Simulation summary

As measured, LaPb3 (Pm-3m) has a volume of 30.16 Å³/atom (diffraction).
Task: estimate the DFT (PBEsol) result for L12 LaPb3 [Pm-3m].
Answer: mean atomic volume 29 Å^3/atom

Task: estimate the DFT (PBEsol) result for PdAuSn8 [C222] (at 2 GPa).
Answer: mean atomic volume 24 Å^3/atom

Task: estimate the DFT (PBEsol) result for Ni6BC2 [P-62m].
Answer: mean atomic volume 9 Å^3/atom

Experimentally, unstrained Si (Fd-3m) has a volume of 20.02 Å³/atom (diffraction).
Q: What does GFN1-xTB (tight binding) give for simple cubic Si (+2% biaxial strain in the (111) plane)?
A: The mean atomic volume is 18 Å^3/atom.

Q: What does MACE-MPA-0 (machine-learned potential) give for InGaSeTe [Ima2] (+1.5% biaxial strain in the (001) plane)?
A: The mean atomic volume is 30 Å^3/atom.

Q: What does SevenNet-0 (machine-learned potential) give for KB2C6 [Amm2]?
A: The mean atomic volume is 14 Å^3/atom.

Q: What does DFT (PBEsol) give for KLaSn2O6 [P4/mmm] (started as P4/mmm)?
A: The mean atomic volume is 13 Å^3/atom.

In experiments on Ni (Fm-3m), the volume is 10.94 Å³/atom (293 K, diffraction).
Q: What does PET-OMat-S (machine-learned potential) give for Ni [Im-3m]?
A: The mean atomic volume is 11 Å^3/atom.

Q: What does PET-OMat-S (machine-learned potential) give for Ge5Se2Te3 [R-3m] (at 2 GPa)?
A: The mean atomic volume is 24 Å^3/atom.

Task: estimate the DFT (PBEsol) result for PtCoNi2Si4 [Pm].
Answer: mean atomic volume 12 Å^3/atom

Task: estimate the r2SCAN meta-GGA result for Ni8SiGe3 [P-6m2] (at 8 GPa).
Answer: mean atomic volume 11 Å^3/atom

Experimentally, HgGa2S4 (I-4) has a volume of 22.21 Å³/atom (diffraction).
Task: estimate the DFT (PBE) result for defect chalcopyrite HgGa2S4 [I-4].
Answer: mean atomic volume 24 Å^3/atom

Q: What does r2SCAN meta-GGA give for IrCoSi4 [R-3m] (at 1.5 GPa)?
A: The mean atomic volume is 14 Å^3/atom.

Q: What does LAK give for D022 TiAl3?
A: The mean atomic volume is 16 Å^3/atom.

Task: estimate the DFT (PBEsol) result for Eu6CdIn [P-6m2].
Answer: mean atomic volume 31 Å^3/atom

Q: What does DFT (PBE) give for HgZn3S4 [P3m1] (+0.75% biaxial strain in the (0001) plane)?
A: The mean atomic volume is 22 Å^3/atom.

Q: What does PET-OMat-S (machine-learned potential) give for WCr2N3 [P-6m2]?
A: The mean atomic volume is 9 Å^3/atom.

Q: What does DFT (PBE) give for TaCr5N6 [P-6m2]?
A: The mean atomic volume is 9 Å^3/atom.

Q: What does PBE+D3(BJ) give for ZnHgH3F [Amm2]?
A: The mean atomic volume is 12 Å^3/atom.

Q: What does r2SCAN meta-GGA give for CoAgAl [P3m1] (+0.8% biaxial strain in the (0001) plane)?
A: The mean atomic volume is 15 Å^3/atom.

Q: What does DFT (PBEsol) give for Ta2NbSi6 [C222] (+1.2% uniaxial strain along [010])?
A: The mean atomic volume is 14 Å^3/atom.

Task: estimate the DFT (PBE) result for Pd2Na [P63/mmc] (+2.4% biaxial strain in the (0001) plane).
Answer: mean atomic volume 19 Å^3/atom

Q: What does r2SCAN+rVV10 give for Ge2SeCTe5 [P3m1]?
A: The mean atomic volume is 25 Å^3/atom.

Task: estimate the DFT (PBE) result for Al2GaP2As [P3m1] (-1% uniaxial strain along [11-20]).
Answer: mean atomic volume 22 Å^3/atom